Computed values

crystal & symmetry & case & method & average volume per atom [Å³/atom] & experiment \\
\hline
SnGeSe2 & R-3m & - & PBE+D2 & 24 & - \\
AlCoRuTa & P4mm & - & r2SCAN & 14 & - \\
Sr2ZnMoO6 & Fm-3m & -2% uniaxial strain along [001] & PBE & 13 & unstrained Sr2ZnMoO6 (I4/m): volume = 12.46 Å³/atom (diffraction) \\
Zn$_{4}$MgO$_{5}$ & R3m & - & MACE-MPA-0+D3(BJ) (machine-learned potential) & 12 & - \\